How well do first-principles methods describe rock-salt HoSe (Fm-3m)?

### Volume
| source | value | notes |
|---|---|---|
| expt. | 22.74 Å³/atom | diffraction |
| expt. | 22.91 Å³/atom | diffraction |
| DFT (PBE) | 23.47 Å³/atom | calculated |
| r2SCAN meta-GGA | 23.14 Å³/atom | calculated |
| r2SCAN+rVV10 | 23.01 Å³/atom | calculated |